[PET-OMat-S+D3(BJ) (machine-learned potential)] Ba3SrNb2O9 in P63/mmc, -2.25% biaxial strain in the (0001) plane: energy relative to the unstrained cell = 9.503 meV/atom, mean in-plane stress, positive in tension = -4.134 GPa
[PBE] BiCuK₂Br₆ in Fm-3m, under 2 GPa pressure: electron effective mass = 0.28 electron masses
[MACE-MPA-0 (machine-learned potential)] gallium monoarsenide (GaAs), +1.5% equibiaxial strain in (110), other strain components zero (remark: without LO-TO splitting): highest zone-center phonon = 238 cm⁻¹; vs experiment: unstrained GaAs (F-43m): highest zone-centre phonon 268.2 cm⁻¹ (far-infrared ellipsometry)
[PBEsol] SnZrSe₄, sheet, uniaxial strain εxx = +1%, x ∥ shortest lattice vector: transverse strain in the plane = -0.479 %
[PBEsol] aluminium antimonide (AlSb): bulk modulus = 54 GPa; vs experiment: bulk modulus 59.3 GPa (sphalerite, 300 K, from elastic constants, ultrasonic wave propagation)
[PET-MAD-S 1.6 (machine-learned potential)] Mo₂WN₃ in P-3m1: volume = 10 Å³ per atom
[revPBE+D3(BJ)] LiBiO2 in R-3m: electron effective mass = 0.38 electron masses
[r2SCAN] Pt₃W in I4/mmm, biaxially strained by -2.25% in the (001) plane: lowest optical phonon at the zone centre (negative if imaginary) = 110.9 cm⁻¹
[PBE] ZnCo3C in Pm-3m: magnetic moment = 0.2 μB per atom
[HSE06@PBE] trisodium antimonate (Na₃SbO₄) in P-43n, +2% equibiaxial strain in (111), other strain components zero: theoretical smallest direct gap = 4.025 eV
[GW (G0W0 from PBE)] lithium indate (LiInO₂) in P6₃/mmc: theoretical smallest direct gap = 3.405 eV
[PBEsol] Ni₂LaGe₂ in I4/mmm: density = 7.901 g/cm³, mean distance to the nearest neighbour = 2.532 Å, lattice constant a = 4.155 Å, lattice constant c = 9.776 Å, mean distance from the Ni site to its 4 nearest neighbours = 2.363 Å; vs experiment: a = 4.186, c = 9.904 Å (ThCr2Si2-type body-centred tetragonal, 300 K, powder XRD)
[PBEsol] Co3NiSi4 in R3: density of states within about 0.2 eV of the Fermi level = 0.389 states/eV per atom
[PBEsol] Al₃GaN₄ in Cm, biaxially strained by -0.75% in the (001) plane: lattice constant a = 11.36 Å, lattice constant b = 3.107 Å, lattice constant c = 5.429 Å, density = 4.053 g/cm³, mean distance to the nearest neighbour = 1.891 Å, shortest distance from N to its first shell of neighbours = 1.878 Å
[PBEsol] AlInNSb in R3m: lowest optical phonon at the zone centre (negative if imaginary) = 64.65 cm⁻¹
[r2SCAN] ZrHfCa₂O₆ in Fm-3m: formation energy = -3.4 eV per atom
[PBEsol] Si₄CGe₃ in Amm2, under uniaxial strain of +3% in the [100] direction: density of states within about 0.2 eV of the Fermi level = 0.137 states/eV per atom
[AM05] In₄Sb₃P in P-43m (remark: without LO-TO splitting): highest zone-center phonon = 270 cm⁻¹
[PET-OMAD-S (machine-learned potential)] NaMgVO4 in Cmcm, -1% uniaxial strain along [001]: energy relative to the unstrained cell = 0.492 meV/atom, uniaxial stress, positive in tension = -1.366 GPa
[PBE] Nb₂TaSi₃C₆ in P3m1 (remark: doubtful: it includes the strain energy of another functional's geometry): formation energy = 0.0 eV per atom
[PET-OMat-S (machine-learned potential)] Fe₂YSi₂ in I4/mmm, biaxially strained by +1% in the (001) plane: energy relative to the unstrained cell = 2.100 meV/atom, mean in-plane stress, positive in tension = 2.282 GPa
[PET-MAD-S 1.6 (machine-learned potential)] TaAs in I41md: elastic constant C44 = 81.90 GPa, Poisson's ratio (Hill average) = 0.246, longitudinal speed of sound in a polycrystal = 4.723 km/s, transverse speed of sound in a polycrystal = 2.741 km/s, elastic Debye temperature = 349.9 K
[revPBE] PbZnLa₆C₂ in P4/mmm: density of states within about 0.2 eV of the Fermi level = 0.877 states/eV per atom
[PBEsol] Zn₃SSe₂ in I-4m2: elastic constant C33 = 94.20 GPa, elastic constant C44 = 40.78 GPa, Poisson's ratio (Hill average) = 0.311, longitudinal speed of sound in a polycrystal = 4.673 km/s, transverse speed of sound in a polycrystal = 2.446 km/s, elastic Debye temperature = 293.9 K